monoclinic Ge3O8Ti (C2/m)
functional: MACE-MPA-0+D3(BJ) (machine-learned potential)
mean atomic volume: 10 Å³ per atom

KZnLuH6 (P3m1)
functional: DFT-r2SCAN
remark: doubtful: it relaxed to a cell whose proportions differ from the given one's by over 8%
mean atomic volume: 11 Å³ per atom

La2LuAlO6 (R-3), -2.25% biaxial strain in the (0001) plane
functional: PET-OMat-S (machine-learned potential)
mean atomic volume: 13 Å³ per atom

orthorhombic GeO5W (Amm2)
functional: MACE-MPA-0 (machine-learned potential)
mean atomic volume: 13 Å³ per atom

triclinic K4MnO7Si2 (P-1)
functional: PBE+U
mean atomic volume: 18 Å³ per atom

trigonal Ga4SSe2Te (P3m1), P3m1 atomic arrangement with 12% mixed pairs
functional: PBE+D3(BJ)
mean atomic volume: 25 Å³ per atom

rhombohedral lithium nitrate (R-3c)
functional: SevenNet-0 (machine-learned potential)
mean atomic volume: 10 Å³ per atom

δ-MoN (P63mc), +2% biaxial strain in the (0001) plane
functional: DFT-PBEsol
mean atomic volume: 10 Å³ per atom
measured: unstrained MoN (P63mc): volume 10.01 Å³/atom (diffraction)

orthorhombic hafnium titanium silicide (HfTi3Si4) (Pmn21), -0.5% (001) biaxial strain
functional: PET-MAD-S 1.6 (machine-learned potential)
mean atomic volume: 15 Å³ per atom

monoclinic indium gallium aluminum antimonide (In2GaAl2Sb5) (Cm), -4.5% (001) biaxial strain
functional: PET-MAD-S 1.6 (machine-learned potential)
mean atomic volume: 30 Å³ per atom

Ag6AsPO8 (P23), at 16 GPa
functional: DFT-PBEsol
mean atomic volume: 12 Å³ per atom

monoclinic lead zinc nitride (PbZn2N2) (P2/m)
functional: DFT-r2SCAN
mean atomic volume: 15 Å³ per atom

InBr (Cmcm)
functional: PET-OMAD-S (machine-learned potential)
mean atomic volume: 30 Å³ per atom
measured: volume 32.67 Å³/atom (diffraction)

B1 indium(III) nitride
functional: revPBE
mean atomic volume: 13 Å³ per atom
measured: InN (P63mc): volume 15.39 Å³/atom (diffraction)

2H-SiC (P63mc), -0.5% biaxial strain in the (0001) plane
functional: DFT (LDA)
mean atomic volume: 10 Å³ per atom
measured: unstrained SiC (P63mc): volume 10.34 Å³/atom (diffraction)

hexagonal Mn-Co compound MnCo (P-6m2), -3% [0001] uniaxial strain
functional: MEAM (force field)
mean atomic volume: 11 Å³ per atom

tetragonal hafnium zirconium oxide (Hf3ZrO8) (P-42m), -1% (001) biaxial strain
functional: DFT-PBE
mean atomic volume: 11 Å³ per atom

monoclinic zirconium tungsten tantalum silicide (Zr2WTaSi4) (Pm)
functional: SevenNet-0 (machine-learned potential)
mean atomic volume: 16 Å³ per atom

C-type lanthana
functional: MACE-MPA-0 (machine-learned potential)
mean atomic volume: 19 Å³ per atom
measured: volume 18.62 Å³/atom (diffraction)

tetragonal Fe-Co-Ni compound Fe8Co7Ni (P4/mmm), P = 9 GPa
functional: MACE-MPA-0 (machine-learned potential)
mean atomic volume: 11 Å³ per atom

trigonal palladium platinum telluride (PdPtTe2) (P-3m1)
functional: DFT-r2SCAN
mean atomic volume: 22 Å³ per atom

rhombohedral indium gallium nitride (InGa2N3) (R3), -2.4% (0001) biaxial strain
functional: DFT-PBE
mean atomic volume: 13 Å³ per atom

orthorhombic calcium cerium copper oxide (CaCeCuO4) (Aem2), -1% (001) biaxial strain
functional: DFT (LDA)
mean atomic volume: 12 Å³ per atom

monoclinic Hg5Se2Te3 (Cm)
functional: PET-OMAD-S (machine-learned potential)
mean atomic volume: 32 Å³ per atom